1. Ti3Mn2Fe (space group P4/mmm): DFT (PBEsol) density of states within about 0.2 eV of the Fermi level 0.850 states/eV per atom, spin polarisation near the Fermi level -31.19 %, shear modulus (Hill average) 78.29 GPa, Young's modulus (Hill average) 206.4 GPa, elastic constant C11 344.6 GPa, elastic constant C12 114.6 GPa
2. Ni3Ga (space group Pm-3m): LDA (VWN) density of states within about 0.2 eV of the Fermi level 1.157 states/eV per atom, mean Fermi velocity 2.098 10⁵ m/s, spin polarisation near the Fermi level -19.08 %, largest spin moment on one atom 0.170 μB
3. TiHf2NbC2 (space group Pm): DFT-LDA density of states within about 0.2 eV of the Fermi level 0.647 states/eV per atom
4. VTa (space group P4/nmm): WC density of states within about 0.2 eV of the Fermi level 1.557 states/eV per atom, mean Fermi velocity 3.841 10⁵ m/s
5. D022-Mn3Ga (space group I4/mmm): DFT (r2SCAN) density of states within about 0.2 eV of the Fermi level 0.524 states/eV per atom, mean Fermi velocity 3.324 10⁵ m/s, spin polarisation near the Fermi level -68.04 %, largest spin moment on one atom 3.777 μB; vs experiment: ordered moment 3 μB (powder, for Mn, neutron diffraction)
6. TaV2N3 (space group R32), on the lattice of TaW2N3: LDA (VWN) density of states within about 0.2 eV of the Fermi level 0.105 states/eV per atom
7. CaAg5Ga (space group I-4m2): DFT (r2SCAN) density of states within about 0.2 eV of the Fermi level 0.356 states/eV per atom
8. Y4Al2O (space group I4/mmm): WC (remark: doubtful: the average over energy may be far from the value at the Fermi level itself, and can even change the other way) density of states within about 0.2 eV of the Fermi level 0.598 states/eV per atom
9. MgNiTh2N4 (space group Pmm2), +3% shear strain between [001] and [100]: DFT (PBEsol) density of states within about 0.2 eV of the Fermi level 0.248 states/eV per atom, energy relative to the unstrained cell 1.477 meV/atom, shear stress 1.082 GPa
10. BiGa3S2Te4 (space group R3m): r²SCAN+D3(BJ) density of states within about 0.2 eV of the Fermi level 0.262 states/eV per atom
11. NiBi2 (space group C2/m): r²SCAN+rVV10 density of states within about 0.2 eV of the Fermi level 0.437 states/eV per atom
12. TaRuIrCu (space group Pmmm): LAK density of states within about 0.2 eV of the Fermi level 0.875 states/eV per atom, mean Fermi velocity 2.796 10⁵ m/s